| Compound | Symmetry | Case | Functional | Remark | Result | measured |
|---|---|---|---|---|---|---|
| AlBr₆GaPb | R3 | +0.5% axial strain in the [112̄0] direction | r²SCAN+D3(BJ) | - | a 6.843 Å; c 22.25 Å; crystallographic density D_x 4.309 g/cc; average distance from each atom to its closest neighbor 2.448 Å; shortest Al–neighbor distance in the first coordination shell 2.324 Å; d_max from Al to its first coordination shell 2.435 Å | - |
| 1T''-NbTe₂ | - | - | rev-vdW-DF2 | - | V/N 26.4 Å³/atom | volume = 26.20 Å³/atom (diffraction) |
| SnTi₆Zn | P4/mmm | - | r²SCAN | - | a 4.062 Å; c 16.46 Å; crystallographic density D_x 5.761 g/cc; average distance from each atom to its closest neighbor 2.845 Å; shortest Zn–neighbor distance in the first coordination shell 2.831 Å; d_max from Zn to its first coordination shell 2.872 Å | - |
| InNiPdSn | P4mm | uniaxially strained by -3.6% along [001], zero transverse strain | HSE12s | - | computed band gap E_g 0.00 eV | - |
| As₂Ga₅N₃ | I4/mmm | - | r²SCAN | doubtful | extinction coefficient at 193 nm 2.282 | - |
| CoSSe | Pmn2₁ | magnetic moments reversed on every other (110) plane | optPBE-vdW | doubtful: it includes the strain energy of another functional's geometry | energy relative to the ferromagnetically initialized state 2.69 meV per Co atom | - |
| Cd2ZnS2Se | I4mm | - | r²SCAN | - | strong-absorption onset (α = 10 μm⁻¹) 2.636 eV; reflectivity at 589 nm 29.57 %; index of refraction at 589 nm 3.381; extinction coefficient at 589 nm 0.099; index of refraction at 193 nm 1.544; extinction coefficient at 193 nm 1.998 | - |
| C6H7FO3 | P1 | at 2 GPa | HSE06+D3 | - | computed smallest direct gap 6.878 eV; hole conductivity effective mass (directional harmonic mean) 6.069 m_e | - |
| Cu₂Fe | P2₁/m | shear strain of +3% between the [100] and [010] directions | MACE-MPA-0 (machine-learned potential) | not the ground state | E_strained − E_unstrained 3.007 meV/atom; tangential stress 2.667 GPa | - |
| NiV₃ | Pm3̄n | uniaxially strained by -3% along [111], zero transverse strain | SG4 | - | density of electronic states g(E) within roughly 0.2 eV on either side of the Fermi level 1.432 states/eV per atom; E_strained − E_unstrained 12.27 meV/atom; applied uniaxial stress (σ > 0 for tension) -10.63 GPa | - |
| ordered ZnS₀.₅Se₀.₂₅Te₀.₂₅ | P3m1 | - | GGA-PBEsol | - | formation energy from the elements -0.62 eV/atom | - |
| TbMnSb2 | P4/nmm | +1.2% biaxial strain in the (001) plane | GGA-PBEsol | - | strain along the (001) plane normal -1.081 % | - |
| Ir₂Mo₅Ni | P4̄m2 | at the lattice parameters of TiMo₅Ir₂ | r²SCAN | - | density of electronic states g(E) within roughly 0.2 eV on either side of the Fermi level 1.006 states/eV per atom | - |
| Fe2ZnSi | P4/mmm | +3% uniaxial strain along [001] | TM | - | computed band gap E_g 0.00 eV | - |
| AgF₆Rb₂Rh | Fm3̄m | - | PBEsol+DMFT | - | largest local d moment surviving at long times in the paramagnet 0.013 μB; largest unscreened (instantaneous) d-shell local moment 0.812 μB | - |
| Ag₂HgSSnTe₃ | Cm | +0.8% biaxial strain parallel to (010) | HSE | - | computed smallest direct gap 0.462 eV | - |